Formula  Symmetry  Case  lab value  Theory  Remark  top zone-centre optical mode [cm-1]
MgHgSe$_{2}$  P3m1  -  -  MACE-MPA-0 (machine-learned potential)  without LO-TO splitting  248
zincblende indium arsenide  -  -  highest zone-centre phonon 216.3 cm⁻¹ (Raman line scan)  SCAN  without LO-TO splitting  212
MgZnAl$_{4}$O$_{8}$  F$\bar{4}$3m  -  -  MACE-MPA-0+D3(BJ) (machine-learned potential)  without LO-TO splitting  746
NbTa  R$\bar{3}$m  -  -  PET-OMat-S (machine-learned potential)  without LO-TO splitting  198
SnGe  P63mc  -1.2% uniaxial strain along [0001]  -  GFN1-xTB (tight binding)  without LO-TO splitting  236
indium monosulfide  Pnnm  -  highest zone-centre phonon 317.6 cm⁻¹ (single crystal, 300 K, Raman scattering)  PBE  without LO-TO splitting  319
half-Heusler LiMgBi  F-43m  -  -  r2SCAN  without LO-TO splitting  262
Hg7ZnSe3Te5  R3m  -  -  Stillinger-Weber (force field)  without LO-TO splitting  266
rutile-type nickel(II) fluoride  -  -  -  MACE-MPA-0 (machine-learned potential)  without LO-TO splitting  469
In$_{2}$SiGeO$_{7}$  Cm  -  -  MACE-MPA-0+D3(BJ) (machine-learned potential)  without LO-TO splitting  1024
AlSc$_{4}$N$_{5}$  R$\bar{3}$m  -  -  PET-OMAD-S (machine-learned potential)  without LO-TO splitting  681
Ti$_{3}$VC$_{4}$  Pm$\bar{3}$m  -  -  PBEsol  without LO-TO splitting  622
fluorite-type cobalt disilicide  -  pressurized to 12 GPa  -  SCAN  without LO-TO splitting  386
InGaAl2O6  R3  -  -  MACE-MPA-0 (machine-learned potential)  without LO-TO splitting  670
boron antimonide  -  nanosheet  -  PBE  without LO-TO splitting  704
SnPbS$_{2}$  P4/mmm  strained +1.5% in shear between [110] and [001]  -  PBEsol  without LO-TO splitting  145
orthorhombic silicon diselenide  -  -  highest zone-centre phonon 515 cm⁻¹ (bulk chain structure of edge-sharing tetrahedra, Raman)  LDA  doubtful: it relaxed to a cell whose proportions differ from the given one's by over 8%; without LO-TO splitting  506
Cd6Se5Te  R3  -  -  MACE-MPA-0 (machine-learned potential)  without LO-TO splitting  167
TaSi$_{4}$C$_{5}$  R3m  -  -  GFN1-xTB (tight binding)  without LO-TO splitting  814
NbWMo$_{2}$S$_{8}$  P3m1  -  -  GFN1-xTB (tight binding)  without LO-TO splitting  441
HfWV2O8  Cmm2  -  -  PET-OMat-S (machine-learned potential)  without LO-TO splitting  837
ZnSiN2  R3m  -  -  PBE  without LO-TO splitting  989
Y$_{2}$Sc$_{2}$AlN$_{5}$  R3m  -  -  MACE-MPA-0 (machine-learned potential)  without LO-TO splitting  632
diamond (carbon)  -  biaxially strained by +0.5% in the (111) plane  unstrained C (diamond, Fd-3m): highest zone-centre phonon 1332 cm⁻¹ (single crystal, Raman)  PBE  without LO-TO splitting  1293
silver bromide  Fm$\bar{3}$m  at the lattice parameters of AgCl  unstrained AgBr (Fm-3m): highest zone-centre phonon 79 cm⁻¹ (290 K, far-infrared reflection)  PBE  without LO-TO splitting  112
c-boron arsenide  -  -  highest zone-centre phonon 698 cm⁻¹ (zinc blende, single crystal, 294 K, Raman spectroscopy)  PBE  without LO-TO splitting  680
AsSbSTe$_{2}$  R3m  pressurized to 4 GPa  -  LDA  without LO-TO splitting  228
wurtzite AlP  P63mc  -3.6% biaxial strain in the (11-20) plane  -  LAK  without LO-TO splitting  474
MgY$_{2}$Te$_{4}$  P$\bar{6}$m2  -  -  PET-OMat-S (machine-learned potential)  without LO-TO splitting  230
MgZn2O3  I-4m2  -1.2% biaxial strain in the (001) plane  -  rigid-ion Morse (force field)  without LO-TO splitting  670
CdHgZnS$_{3}$  P3m1  biaxially strained by -3.6% in the (0001) plane  -  LDA  without LO-TO splitting  353
rock-salt RbCl  Fm-3m  at 1 GPa  RbCl (Fm-3m): highest zone-centre phonon 118 cm⁻¹ (film, far-infrared transmission)  PET-OMat-S (machine-learned potential)  without LO-TO splitting  118